Within DFT (r2SCAN), orthorhombic ordered Si$_{0.5}$Sn$_{0.5}$ (Pmma) (+2.4% biaxial strain in the (001) plane) is found to have an average volume per atom of 28 Å3/atom.
orthorhombic LuRu$_{2}$GeSi (Fmm2) was studied in AM05, where its average volume per atom equals 16 Å3/atom.
ScSb (P63/mmc) was studied in DFT (PBEsol), where its average volume per atom equals 25 Å3/atom. Experimentally, ScSb (Fm-3m) has a volume of 25.14 Å³/atom (diffraction).
monoclinic Gd$_{6}$As$_{2}$PSb$_{3}$ (C2/m) was studied in DFT (PBEsol), where its average volume per atom equals 26 Å3/atom.
Within DFT (PBEsol), tetragonal AlTaO$_{4}$ (I4$_{1}$/a) is found to have an average volume per atom of 10 Å3/atom. Experimentally, AlTaO4 (C2/m) has a volume of 11.73 Å³/atom (diffraction).
tetragonal PtNi$_{2}$Al (I$\bar{4}$m2) was studied in DFT (PBEsol), where its average volume per atom equals 12 Å3/atom.
Within DFT (PBEsol), Y2ZrInO (P4/mmm) is found to have an average volume per atom of 20 Å3/atom.
Cu2ZnGeSe4 (I-4) was studied in B1WC, where its average volume per atom equals 21 Å3/atom. When Cu2ZnGeSe4 (I-42m) is measured, the volume is 21.73 Å³/atom (diffraction).
Within DFT (r2SCAN), monoclinic ordered Mg$_{0.5}$Zn$_{0.5}$S$_{0.25}$Te$_{0.5}$Se$_{0.25}$ (Pm) is found to have an average volume per atom of 27 Å3/atom.
rhombohedral BaLa$_{2}$SnO$_{6}$ (R3) was studied in DFT (r2SCAN), where its average volume per atom equals 17 Å3/atom.
orthorhombic ordered AlP$_{0.8}$As$_{0.2}$ (Imm2) (at 2 GPa) was studied in DFT (r2SCAN), where its average volume per atom equals 20 Å3/atom.
rhombohedral ordered PbSe$_{0.8}$Te$_{0.2}$ (R3m) was studied in DFT-LDA, where its average volume per atom equals 36 Å3/atom.
Within r²SCAN+D4+SOC, orthorhombic BaAl$_{2}$Se$_{2}$Te$_{2}$ (Cccm) (-2% uniaxial strain along [100]) is found to have an average volume per atom of 32 Å3/atom.
Ge4SF6 (R3) (at 3 GPa) was studied in rVV10, where its average volume per atom equals 16 Å3/atom.
Within optB88-vdW, hexagonal BaZn$_{2}$Sn$_{3}$ (P6/mmm) is found to have an average volume per atom of 28 Å3/atom.
Within r²SCAN+rVV10, Zr$_{2}$InN MAX phase is found to have an average volume per atom of 17 Å3/atom.